First-principles data

double perovskite Cs2NaYBr6, -0.8% biaxial strain in the (001) plane | rSCAN | volume: 35.8 Å³ per atom; vs measured: unstrained Cs2NaYBr6 (Fm-3m): volume 36.12 Å³/atom (diffraction)